DFT results

IrO2 (space group P42/mnm), -3% uniaxial strain along [110]
functional: PET-OMat-S (machine-learned potential)
mean atomic volume: 10.8 A^3/atom
lab value: unstrained IrO2 (P42/mnm): volume = 10.68 Å³/atom (diffraction)

In2Ga3AlSb6 (space group P3m1, #156)
functional: rev-vdW-DF2
mean atomic volume: 31.6 A^3/atom